First-principles data

## MnFePt2Ni4 (space group Pmm2, #25), +0.8% biaxial strain in the (001) plane
CHGNet 0.3.0 (machine-learned potential) results
volume: 12 Å³ per atom

## TaCr2AlC2 (space group P63/mmc, #194)
DFT (r2SCAN) results
bulk modulus: 181 GPa

## NbRu2Zn (space group Fm-3m, #225)
MACE-MPA-0 (machine-learned potential) results
energy of formation: -0.3 eV per atom

## MgMnCu2N (space group P4/mmm, #123)
TM results
volume: 12 Å³ per atom

## Hf3Pb2 (space group P4/mbm, #127)
DFT-PBEsol results
volume: 23 Å³ per atom

## beta-acetonitrile (C2H3N), at 3 GPa
HSE06+D3 results
volume: 8 Å³ per atom
experiment: C2H3N (Cmc21) at ambient pressure: volume = 10.74 Å³/atom (206 K, diffraction)

## Al3P2As (space group Immm, #71)
DFT (LDA) results
density of states within about 0.2 eV of the Fermi level: 0.351 states/eV per atom

## C6HBr2N3O6 (space group C2, #5)
r²SCAN+rVV10 results
theoretical band gap: 2.7 eV

## Hf3RhCo2Al3 (space group P-62m)
hybrid DFT (HSE06) results
remark: doubtful: it relaxed to a cell whose proportions differ from the given one's by over 8%
energy of formation: -0.6 eV per atom

## PtCu6 (space group R-3)
PET-OMat-S (machine-learned potential) results
volume: 12 Å³ per atom

## SmS2 (space group P21/c, #14)
DFT-PBEsol results
mean distance from the Sm site to its 9 nearest neighbours: 2.908 Å

## fluorite-type NpH2, +2.4% biaxial strain in the (001) plane, other dimensions held
rVV10 results
remark: not the ground state
density of states within about 0.2 eV of the Fermi level: 1.391 states/eV per atom
mean Fermi velocity: 1.302 10⁵ m/s
spin polarisation near the Fermi level: 73.15 %
largest spin moment on one atom: 3.166 μB
energy relative to the unstrained cell: 7.444 meV/atom
mean in-plane stress, positive in tension: 3.570 GPa